First-principles data

compound	symmetry	system	functional	remark	result	experiment
CrPt5	Pm	+2.4% uniaxial strain along [010], other dimensions held	HSE03	-	density of states within about 0.4 eV of the Fermi energy 0.661 states/eV per atom; maximum local spin moment 3.489 μ_B; strain-induced change in total energy 10.50 meV atom⁻¹; stress along the uniaxial loading direction (positive for tension) 8.868 GPa	-
BaAl2Ga2O7	P63/m	at 1.5 GPa	r²SCAN	-	direction-averaged hole mass m_h (harmonic mean) 2.250 m₀	-
FePt2Zn	P4/mmm	-	LDA	doubtful: it includes the strain energy of another functional's geometry	ΔE_f -0.35 eV per atom	-
SrPt2Zn3	C2/m, No. 12	-	PET-OMat-S (machine-learned potential)	-	arithmetic mean of the Voigt and Reuss shear moduli 17.46 GPa; modulus of elasticity (Hill average) 48.26 GPa; total energy with respect to the P6/mmm structure 29.19 meV atom⁻¹; Poisson's ratio (Hill) 0.382; longitudinal sound velocity v_l (polycrystalline) 3.146 km s⁻¹; polycrystalline shear wave velocity 1.376 km s⁻¹	-
V	Pm-3n	-	PBEsol	-	mean atomic volume 13.3 Å³/atom	V (Im-3m): volume 13.89 Å³/atom (diffraction)
Ta7Cu6	R-3m, No. 166	ε_biax = +1.5% in the (0001) plane	PBEsol	-	density of states within about 0.4 eV of the Fermi energy 0.779 states/eV per atom; strain-induced change in total energy 7.138 meV atom⁻¹; average in-plane normal stress (+ tensile, − compressive) 5.303 GPa	-
CoCrH6	R-3, No. 148	-	PBEsol+SOC	-	maximum local spin moment 2.921 μ_B; magnitude of the largest atomic orbital magnetic moment 0.007 μ_B	-
ordered In0.75Ga0.25As0.25Sb0.75	Pm, No. 6	-	HSE12s	-	calculated E_g (direct) 0.211 eV	-
SrRuTeO6	P312, No. 149	-	LDA	-	maximum local spin moment 1.399 μ_B	-
Os6BSi2	P-62m	on the lattice of Fe6BSi2	PBEsol	-	density of states within about 0.2 eV of the Fermi energy 0.556 states/eV per atom; elastic constant C11 901.8 GPa; elastic constant C12 789.1 GPa; elastic constant C13 777.0 GPa; elastic constant C33 514.7 GPa; elastic constant C44 382.4 GPa	-
Fe5Ni4Si3	Imm2, No. 44	-	optPBE-vdW	-	net spin moment 1.02 μ_B/atom	-
BaCa5O6	C2/m, No. 12	-	PBEsol	-	mean atomic volume 14.8 Å³/atom	-
Pd5Ag	C2/m, No. 12	ε_biax = +1% in the (001) plane	LDA	-	calculated E_gap 0.00 eV	-
Sb2Ga3P4As	R3m, No. 160	-	rSCAN	-	calculated E_gap 0.00 eV	-
MoRu2	C2/m, No. 12	ε_[100] = +2%, uniaxial	r²SCAN	-	d_max from Ru to its first coordination shell 2.853 Å; mean transverse strain ε_trans -0.528 %	-
C8H6Se2	P21/c	-	GW (G0W0 from PBEsol)	-	calculated E_gap 3.93 eV	-
Sr3Mg2Sb4	C2/m, No. 12	-	r²SCAN	-	mean first-shell distance at the Sb site 2.880 Å	-
ZrPd5In	P4/mmm, No. 123	-	SG4	-	density of states within about 0.2 eV of the Fermi energy 0.244 states/eV per atom; arithmetic mean of the Voigt and Reuss shear moduli 60.60 GPa; modulus of elasticity (Hill average) 160.5 GPa; elastic constant C11 209.0 GPa; elastic constant C12 127.1 GPa; elastic constant C13 128.1 GPa	-
AgNaIn2Te4	I-42m, No. 121	-	PET-OMat-S+D3(BJ) (machine-learned potential)	-	lowest optical-branch frequency at the BZ center (negative for an imaginary mode) 25.29 cm^-1	-
NiAs-type PtSn	-	-	RPA@r2SCAN	doubtful: it includes the strain energy of another functional's geometry	ΔE_f -0.63 eV per atom	formation enthalpy -117 kJ/mol (NiAs type, 298 K)
BaIrRhO6	P-31m, No. 162	-	LDA	-	net spin moment 0.00 μ_B/atom	-
ZrMnCoSn	F-43m, No. 216	-	PET-OMat-S (machine-learned potential)	-	arithmetic mean of the Voigt and Reuss shear moduli 85.89 GPa; modulus of elasticity (Hill average) 216.0 GPa; elastic constant C11 267.5 GPa; elastic constant C12 88.72 GPa; elastic constant C44 83.65 GPa; Poisson's ratio (Hill) 0.257	-
C5H4N2O2	P21/m, No. 11	-	vdW-DF3-opt1	-	calculated E_gap 2.64 eV	-
U2Pt2Sn	P4/mbm, No. 127	-	LDA	-	density of states within about 0.2 eV of the Fermi energy 2.889 states/eV per atom; spin polarization near the Fermi level 75.20 %; maximum local spin moment 1.537 μ_B	-
MnNb2Se6	C2/m	-	rVV10	not the ground state	density of states within about 0.2 eV of the Fermi energy 0.347 states/eV per atom; spin polarization near the Fermi level -26.87 %; maximum local spin moment 3.032 μ_B	-
CaTe	Pm-3m	at 1 GPa	HSE06	-	calculated E_g (direct) 0.351 eV	-
ZnCdGe2As4	P1	-	r²SCAN	-	ΔE_f -0.19 eV per atom	-
CdHg2S2Se	Cmc21, No. 36	-	revTPSS	doubtful: it includes the strain energy of another functional's geometry	ΔE_f -0.25 eV per atom	-
Au2BiSe	R-3m, No. 166	-	PBEsol	-	Debye temperature Θ_D from the average sound velocity 148.8 K	-
Cu3Mo13	Amm2, No. 38	-	optPBE-vdW	-	density of states within about 0.4 eV of the Fermi energy 0.825 states/eV per atom	-
calcium fluorosilicate	R-3, No. 148	ε_[0001] = +1%, uniaxial	PBEsol	doubtful: the pseudopotential, basis or grid may have caused an error	mean atomic volume 14.0 Å³/atom	-
ScMnRh2	P4/mmm, No. 123	-	SCAN	-	density of states within about 0.2 eV of the Fermi energy 0.416 states/eV per atom; average band velocity magnitude at E_F 4.491 10⁵ m/s; spin polarization near the Fermi level 36.61 %; maximum local spin moment 3.813 μ_B	-